Simulation summary

crystal	space group	system	method	remark	result	observed
trigonal ScTeI	P3m1	2D sheet, 1-layer-thick film	HSE06+D3(BJ)	-	computed min. direct gap 2.778 eV	-
CoPd2Ni	P-6m2	Pt substituting for Ni, 1 in 9	DFT (PBEsol)	-	density of states N(E) averaged over approximately EF ± 0.4 eV 1.295 states/eV per atom; spin polarization near the Fermi level -67.39 %; M_tot per cell 30.23 μB; largest atomic spin magnetic moment 2.035 μB	-
CdIn2O4	I41/amd	Pt substituting for Cd, 1 in 4	BEEF-vdW	-	M_tot per cell 2.073 μB; largest atomic spin magnetic moment 1.351 μB	-
tetragonal TlHBr2(100)	I4/mcm	11.0 Å thick	DFT (PBEsol)	-	computed min. direct gap 2.399 eV	-
Ni2SiO4 spinel	-	Cu on the Si site (Cu_Si), substituted fraction x = 1/4	r2SCAN meta-GGA	doubtful	M_tot per cell 13 μB; largest atomic spin magnetic moment 1.582 μB	-
rhombohedral NiPd2Ge4(11-20)	R-3m	7.7 Å thick	HSE06 hybrid DFT	-	density of states N(E) averaged over approximately EF ± 0.2 eV 0.295 states/eV per atom	-
TiZr3S4Se4	-	2D sheet	r2SCAN meta-GGA	-	computed Eg 0.5 eV	-
orthorhombic MoSSe	Pnnm	2D sheet, 3L	rVV10	-	ionization potential (IP) 5.3 eV	-
Pt10GeSi4	P-1	Sn substituting for Si (site 2 of 2), 1 in 8	r2SCAN meta-GGA	-	substitution energy 1.0 eV	-
orthorhombic Ca3BaGe2(110)	Pmc21	13.0 Å thick	r2SCAN meta-GGA	-	ionization potential (IP) 2.4 eV	-
NbW2S3Te3	Cm	-	HSE06+D3(BJ)	-	density of states N(E) averaged over approximately EF ± 0.4 eV 0.251 states/eV per atom	-
tetragonal Al4Ga3AgCa2	P-4m2	neutral native Al interstitial (Al_i), 30-atom supercell, referenced to the pure elements	DFT-LDA	doubtful: it includes the strain energy of another functional's geometry	defect formation enthalpy ΔHf 1.5 eV	-
monoclinic Sc6SbSe5(010)	C2/m	11.6 Å thick	HSE06 hybrid DFT	doubtful: it includes the strain energy of another functional's geometry	E_surf 0.8 J m⁻²	-
hexagonal GaTi4GeN2	P-6m2	Zn on the Ga site (Zn_Ga), substituted fraction x = 1/4	MACE-MPA-0 (machine-learned potential)	-	substitution energy 0.6 eV	-
trigonal Hf4S4SeTe3	P3m1	Br on the S site (Br_S) (site 2 of 4), substituted fraction x = 1/12	mBEEF	-	density of states N(E) averaged over approximately EF ± 0.4 eV 0.310 states/eV per atom	-
orthorhombic Sr2OBr2	Ibam	P on the O site (P_O), substituted fraction x = 1/6	HSE06 hybrid DFT	-	computed occupied-unoccupied gap 1.505 eV; M_tot per cell 1 μB	-
Hf2ZrTiSe8	P1	-	r2SCAN+D3(BJ)	-	a-axis length 3.714 Å; lattice parameter b 6.432 Å; c 12.84 Å	-
BeHgZn2Te4	I-4	neutral Li interstitial, 32-atom cell	r2SCAN meta-GGA	-	computed largest eigenvalue gap in the neighborhood of the Fermi level 1.273 eV; computed occupied-unoccupied gap 0.000 eV	-
YScInN3	C2	Pb substituting for In (site 1 of 2), 1 in 6	OFR2	doubtful: it includes the strain energy of another functional's geometry	substitution energy 2.2 eV	-
eta2-CuAl	C2/m	Pd on the Al site (Pd_Al) (next to 5 Al and 6 Cu), substituted fraction x = 1/15	r2SCAN+SOC	-	density of states N(E) averaged over approximately EF ± 0.4 eV 0.219 states/eV per atom	-
trigonal InZnCsCl6	P312	-	DFT-LDA	-	computed Eg 3.5 eV	-
trigonal In3Ca9O2	P-3m1	Sn on the In site (Sn_In) (site 2 of 2), substituted fraction x = 1/6	r2SCAN meta-GGA	-	substitution energy -1.0 eV	-
orthorhombic RuTaSi(010)	Pnma	3.8 Å thick	BEEF-vdW	-	density of states N(E) averaged over approximately EF ± 0.2 eV 0.834 states/eV per atom	-
monoclinic V3BaO8	P21/m	-	r2SCANh	doubtful	computed largest eigenvalue gap in the neighborhood of the Fermi level 2.167 eV	-
Bi5SbTe4S5	Cm	-	r2SCAN+D3(BJ)	-	average distance from Te to its 3 nearest neighbors 3.044 Å; average distance from S to its 3 nearest neighbors 2.819 Å	-
monoclinic LiO	C2/m	-	DFT (PBEsol)	-	average volume per atom 9 Å3/atom	LiO (P63/mmc): volume 8.47 Å³/atom (diffraction)
trigonal Fe2Te	P-3m1	-	rVV10	-	a-axis length 4.027 Å; c 7.802 Å; ρ_calc 7.253 g cm⁻³; average nearest-neighbour interatomic distance 2.458 Å; avg. interlayer spacing 7.802 Å	-
tetragonal Pt2ZrSr(110)	P4/mmm	4.8 Å thick	r2SCAN meta-GGA	-	work function 2.9 eV	-
tetragonal Pt14CoMo	P4/mmm	neutral Pt vacancy (V_Pt) (site 3 of 5), 32-atom supercell	optPBE-vdW	-	density of states N(E) averaged over approximately EF ± 0.4 eV 1.311 states/eV per atom; spin polarization near the Fermi level -9.40 %; largest atomic spin magnetic moment 1.973 μB	-
rhombohedral Al3PdCa2	R-3m	In on the Al site (In_Al), substituted fraction x = 1/12	DFT (PBEsol)	-	density of states N(E) averaged over approximately EF ± 0.4 eV 0.487 states/eV per atom	-
monoclinic BiCsN	C2/m	As on the N site (As_N), substituted fraction x = 1/8	HSE06 hybrid DFT	-	density of states N(E) averaged over approximately EF ± 0.4 eV 0.431 states/eV per atom	-
monoclinic BiSbGeO5	Cm	-	MACE-MPA-0+D3(BJ) (machine-learned potential)	-	formation energy per atom -1.7 eV/atom	-